| Compound | Symmetry | System | Method | Remark | Result | observed |
|---|---|---|---|---|---|---|
| ordered Sn₀.₅Ge₀.₅ | Fmmm | - | DFT-LDA | - | volume 22.5 Å³/atom | - |
| CoCu3Sn4 | P-3m1 | - | DFT (PBE) | doubtful: it includes the strain energy of another functional's geometry | formation energy -0.01 eV/atom | - |
| Nd₂O₂Sb | I4/mmm | - | WC | - | density of states within about 0.2 eV of the Fermi level 5.197 states/eV per atom; spin polarisation near the Fermi level 96.82 %; largest spin moment on one atom 3.015 μB | - |
| TiRuNb2O8 | C222 | - | MACE-MPA-0 (machine-learned potential) | - | formation energy -2.39 eV/atom | - |
| In2PBr | Pmn21 | (100) surface, 6.2 Å film | HSE06@PBE | - | electron affinity 4.29 eV | - |
| monoclinic ClKO₃ | - | (010) surface plane, 5.6 Å film | PBE0@PBE | - | calculated smallest direct gap 7.756 eV | bulk ClKO3 (P21/m): band gap 8.0 eV (reflection and photoemission yield spectra) |
| strontium lanthanum iodide SrLaI₄ | C2/c | (001) surface plane, 12.4 Å film | DFT (PBE) | - | electron affinity 2.42 eV | - |
| ordered W₀.₅Mo₀.₅S₁.₅Te₀.₅ | Imm2 | neutral molybdenum vacancy (site 1 of 2), 24-atom cell | PBE+D3(BJ) | doubtful: the moment doesn't fit the electron count, so bands are partly filled on this k-mesh | net spin moment of the cell 1.75 μB; largest spin moment on one atom 0.253 μB | - |
| Sc2AlInN4 | Pmm2 | - | DFT-LDA | - | mean electron effective mass 0.55 m_e | - |
| ordered Ge₀.₃Si₀.₇ | Cm | arsenic-for-silicon substitution (site 6 of 7), 1 in 21 | DFT-LDA | - | lattice constant a 12.79 Å; lattice constant b 3.879 Å; lattice constant c 9.426 Å; mean distance from the doped site to its 4 nearest neighbours 2.416 Å; change in volume per atom 0.083 % | - |
| titanium copper oxide Ti₄Cu₂O | F-43m | lithium-for-copper substitution (6-fold site), 1 in 8 | MACE-MPA-0 (machine-learned potential) | - | substitution energy 0.82 eV | - |
| gallium aluminum antimonide GaAl₂Sb₃ | P3m1 | (11-20) surface plane, 4.3 Å film | HSE06 hybrid DFT | - | ionization energy 5.41 eV | - |
| Co3Ga | P63/mmc | Ge substituting for Ga, 1 in 6 | DFT (PBEsol) | - | lattice constant a 5.005 Å; lattice constant c 4.041 Å; mean distance from the doped site to its 12 nearest neighbours 2.492 Å; change in volume per atom -0.174 % | - |
| GeSb₂SeTe₃ | - | tin-for-antimony substitution (next to 6 Te) in a sheet, 12.5% Sn | DFT-LDA | - | height between the outermost atoms 10.61 Å; mean distance from the doped site to its 6 nearest neighbours 3.052 Å; change in area per atom -0.359 % | - |
| alpha-gallium(III) fluoride | - | vanadium-for-gallium substitution, 1 in 8 | DFT (PBE) | - | substitution energy -0.93 eV | - |
| Sb₂SeTe₂ | R3m | freestanding sheet, 3 layers | PBE+D3(BJ) | doubtful | ionization energy 4.23 eV | - |
| 2H-zinc monoselenide | - | (10-10) surface plane, 14.0 Å film | PBEsol+D3(BJ) | - | calculated smallest direct gap 1.595 eV | bulk ZnSe (wurtzite, P63mc): band gap 2.8 eV (0 K, direct) |
| zincblende magnesium selenide | - | (110) surface plane, 8.4 Å film | PBE+D3(BJ)+SOC | - | electron affinity 3.44 eV | - |
| chalcopyrite CGSe | - | zinc-for-copper substitution, under +0.75% of biaxial strain in the (001) plane, 1 in 8 | DFT-LDA | - | lattice constant a 5.565 Å; lattice constant c 11.02 Å; mean distance from the doped site to its 4 nearest neighbours 2.430 Å; change in volume per atom 1.444 % | - |
| MoSeTe | C2/m | - | r2SCAN+D3(BJ) | - | mean spacing of the layers 6.894 Å | - |
| In₆SSe₅ | Cm | freestanding sheet, 1 layer | DFT-LDA | doubtful | electron affinity 4.59 eV | - |
| In3Al2AsSb4 | Cm | neutral Sb-on-In antisite (site 3 of 3), 30-atom cell | r2SCAN0 | - | calculated widest gap near the Fermi level 1.388 eV; calculated gap between filled and empty levels 1.388 eV | - |
| hafnium zirconium titanium nitride HfZrTiN₃ | Imm2 | neutral titanium-on-hafnium antisite defect, 30-atom cell | rev-vdW-DF2 | - | density of states within about 0.4 eV of the Fermi level 0.402 states/eV per atom | - |
| MnAu₄ intermetallic | I4/m | (110) surface plane, 13.7 Å film | DFT (PBEsol) | - | density of states within about 0.2 eV of the Fermi level 0.381 states/eV per atom; spin polarisation near the Fermi level -24.98 %; largest spin moment on one atom 3.969 μB | - |